Calculated properties

[PET-OMat-S (machine-learned potential)] KMnBiCl₆ (space group P312, trigonal): bulk modulus = 14 GPa
[DFT-r2SCAN] Si (space group C2/m, monoclinic), under biaxial strain of +1.2% in the (010) plane: calculated E_gap = 0.6 eV; vs experiment: unstrained Si (α): band gap = 1.1 eV
[DFT-r2SCAN] BaOsGeO₆ (space group P312, trigonal) (remark: doubtful): mean distance between the osmium site and the 6 closest atoms = 1.921 Å
[DFT-r2SCAN] Ba₂Au₂STeF₂ (space group P4mm, tetragonal): formation energy from the elements = -2.1 eV atom⁻¹
[DFT-PBEsol] tetragonal GeO₂: lowest zone-centre optic mode frequency (negative when imaginary) = 150.7 1/cm, average electronic part of the relative permittivity = 4.404, polarization-averaged long-wavelength refractive index = 2.099; vs experiment: electronic permittivity = 4.1 (in the basal plane), refractive index = 2.016 (crystalline, 6-coordinated Ge, at 589 nm, mean over crystal directions if anisotropic)
[BEEF-vdW] famatinite-type In3GaAs4 (space group I-42m), -3% uniaxial strain along [001]: strain-induced change in total energy = 3.668 meV/atom, σ_uniaxial (tensile > 0) = -1.331 GPa
[SevenNet-0 (machine-learned potential)] MnFe3S4 (space group P-42m): lowest zone-centre optic mode frequency (negative when imaginary) = 99.92 1/cm
[DFT-r2SCAN] Y₃NiLiCuAl₃ (space group P-62c, hexagonal): electronic density of states near the Fermi level (within about 0.4 eV) = 0.719 states/eV per atom
[DFT-PBEsol] RbSmO2 (space group R-3m): electronic density of states near the Fermi level (within about 0.2 eV) = 1.605 states/eV per atom, average Fermi velocity = 0.527 10⁵ m/s, spin polarization ratio near the Fermi energy = 100 %, largest single-site spin moment (m_max) = 5.034 μB
[MACE-MPA-0 (machine-learned potential)] GaInPAs (space group Ima2, orthorhombic): total-energy difference E − E(ordered Pmm2) = 6.598 meV/atom
[DFT-PBEsol] Fe2Ni9As (space group P4/mmm), at 2.5 GPa: cell parameter a = 3.493 Å, c lattice constant = 10.48 Å, theoretical density = 9.281 g/cm^3, mean nearest-neighbour distance = 2.452 Å, shortest center-to-vertex distance in the Ni coordination polyhedron = 2.448 Å, longest Ni bond length in the first coordination shell = 2.503 Å
[rev-vdW-DF2] Ge₄Sb₂S₇ (space group R-3m, rhombohedral): CBM effective mass = 0.22 m_e
[DFT-PBEsol] HgWO₄ (space group I4₁/a, tetragonal): directionally averaged hole effective mass (harmonic mean) = 2.069 m_e
[BEEF-vdW] Ni₃GeSe₂ (space group P6₃/mmc, hexagonal), fixed Ni₃GeTe₂ cell: calculated E_gap = 0.0 eV
[DFT-HSE06] CaZrSeO₆ (space group P312, trigonal), under biaxial strain of -0.8% in the (11-20) plane: cell parameter a = 5.176 Å, c lattice constant = 4.919 Å, theoretical density = 4.426 g/cm^3, mean nearest-neighbour distance = 1.892 Å, shortest center-to-vertex distance in the O coordination polyhedron = 1.791 Å, longest O bond length in the first coordination shell = 1.797 Å
[PET-OMat-S (machine-learned potential)] Ba₂CoKN (space group P4/mmm, tetragonal): lowest zone-centre optic mode frequency (negative when imaginary) = 27.54 1/cm